First-principles data

r2SCAN run on Na₃(BF₄)F₂ (No. 12) finished: cell volume per atom = 12.9 A^3/atom
PBE run on LiTa₂WB₆ (No. 2) finished: cell volume per atom = 9.6 A^3/atom
r2SCANh run on LiBO₂ (lithium metaborate) (No. 5) finished: cell volume per atom = 9.2 A^3/atom [experiment: LiBO2 (P21/c): volume 9.26 Å³/atom (diffraction)]
r2SCAN run on YbAl2Si2 (P-3m1) finished: cell volume per atom = 20.1 A^3/atom